crystal & space group & case & method & largest spin moment on one atom [μB] & experiment \\
\hline
Ba1 F4 Ni1 & Cmc2₁, orthorhombic & - & vdW-DF & 1.706 & ordered moment 1.96 μB (for Ni, 4.2 K, powder neutron diffraction) \\
MnSnTa2O8 & C2/m & - & r²SCAN & 4.420 & - \\
Ni7Ga2Ge2 & P-6m2 & - & PBE & 0.000 & - \\
Ag1 Cs2 F6 Ti1 & Fm-3m, cubic & constrained to the Rb₂AgTiF₆ lattice & PBE & 0.712 & - \\